ordered Sc0.25Ga0.5Al0.25N in P-4m2, neutral Sc_Al center, 32-atom cell, μ_i = μ_i(pure element) by AM05 (remark: doubtful: it includes the strain energy of another functional's geometry) => defect formation energy -0.23 eV
ZnBeS2, slab cut parallel to the (010) plane, ~12 Å thick ({10-10} of the parent hexagonal lattice), outermost S replaced by Te by HSEsol => calculated E_g (direct) 2.141 eV
ordered Hf0.5Ti0.5NbO4 in Cmm2, (010) surface, d_slab = 10.1 Å by r2SCAN+D3(BJ) => electron affinity 3.95 eV
Ag7Au4Sb in C2/m, neutral V_Ag center (site 1 of 4), 36-atom cell, μ_i = μ_i(pure element) by GGA-PBEsol => defect formation energy 0.90 eV
AgPd2Sr5 in Fmmm, neutral Sr_i center, 32-atom host supercell by HSE06 => density of states within about 0.4 eV of the Fermi energy 0.532 states/eV per atom
V2Ca2O7 in C2/m by LDA => formation energy per atom -3.03 eV per atom; vs experiment: V2Ca2O7 (P-1): formation enthalpy = -3083 kJ/mol (298 K, Kubaschewski's thermochemical tables)
PtCo4Ir3 in P4mm, (110) surface, d_slab = 5.6 Å by r²SCAN => average nearest-neighbor distance 2.502 Å, film thickness measured between the outermost atomic centers 4.019 Å, shortest interatomic distance d_min 2.359 Å
InBiTe3 in P2_1/m, 2D sheet, 2-layer by HISS => calculated E_g (direct) 1.274 eV
TaHfScO6 in P4_2nm, (100) surface, d_slab = 4.8 Å by HSEsol => electron affinity 3.32 eV
BaSrCrO4 in P21/m by HSEsol => calculated VBM–CBM gap 3.21 eV
TiAl3-type Pd3In in I4/mmm by PBEsol+DMFT => maximum long-time d-shell magnetic moment in the paramagnetic phase 0.015 μB, max. d-shell μ_inst 0.683 μB
Mg4Ca8Sr in C2/m, Hf_Ca center (14-fold site), on 1 of 16 sublattice sites by HSE06 (remark: doubtful: it includes the strain energy of another functional's geometry) => ΔE_sub 2.27 eV
InYSe3 in P3m1, Sb_Se center (next to 1 In), on 1 of 27 sublattice sites by r2SCAN+rVV10 => total magnetic moment per cell 1 μB, largest atomic spin magnetic moment 0.312 μB
ZnNiAs in P4/nmm by HSE06 => calculated VBM–CBM gap 0.00 eV
MnV2Br6 in C2/m, 2D sheet, 2-layer by HSE06 (remark: not the ground state) => calculated VBM–CBM gap 3.45 eV
SrGeV2O8 in C2/m, (110) surface, 9.2 Å film by BLYP => calculated E_g (direct) 2.666 eV
ErRbO2 in R-3m by HISS => largest atomic spin magnetic moment 2.968 μB
K4H3F in I4/mmm, (100) surface, d_slab = 13.7 Å by SevenNet-0+D3(BJ) (machine-learned potential) => surface formation energy 0.24 J/m²
Tl3ClBr2 in C2/m, I_Cl center, on 1 of 5 sublattice sites by HSE06 => ΔE_sub 0.56 eV
Ba5SrLu4O10Te2 in I4mm by GGA-PBEsol => calculated VBM–CBM gap 2.17 eV
Zn7Cu2La3 in C2/m, Ni_Cu center, on 1 of 6 sublattice sites by HISS => density of states within about 0.4 eV of the Fermi energy 0.492 states/eV per atom
Sn3Pt7 in C2/m, (110) surface, d_slab = 7.6 Å by GGA-PBEsol => surface formation energy 1.58 J/m²
Pb2SnS3 in Imm2, (010) surface, 8.8 Å film by LDA => electron affinity 3.63 eV
ordered Hf0.5Zr0.5S1.5Te0.5 in Pm, 2D sheet, 2-layer by r2SCAN+D3(BJ) (remark: doubtful) => electron affinity 4.99 eV
Zn2Fe in Cmcm by HSE06 => net magnetization 0.91 Bohr magnetons per atom
ordered Ga1.5Al0.5NP in R3m, (11-20) surface, d_slab = 3.5 Å by HSE06 => calculated VBM–CBM gap 3.40 eV
Ca2Pt3Sn in R-3m, Ni substituting for Pt, 1 in 12 by r²SCAN => ΔE_sub 1.20 eV
Al6Ag2AsP3Te4 in Fmm2 by GGA-PBEsol => cell volume per atom 25.1 A^3/atom
Pt8Fe2Mn in C2/m, (100) surface, d_slab = 13.3 Å by LDA => net magnetization 1.10 Bohr magnetons per atom
NiRhSrSb2 in P4/nmm, (100) surface, d_slab = 8.9 Å by r²SCAN => average nearest-neighbor distance 2.671 Å, film thickness measured between the outermost atomic centers 7.172 Å, shortest interatomic distance d_min 2.474 Å
Al3RhTi4 in P1 by HSE03 => calculated VBM–CBM gap 0.00 eV
ordered Hf1.5Zr0.5Mn in P4/mmm, neutral V_Hf center (4-fold site), 24-atom cell, μ_i = μ_i(pure element) by r²SCAN (remark: doubtful) => defect formation energy 1.34 eV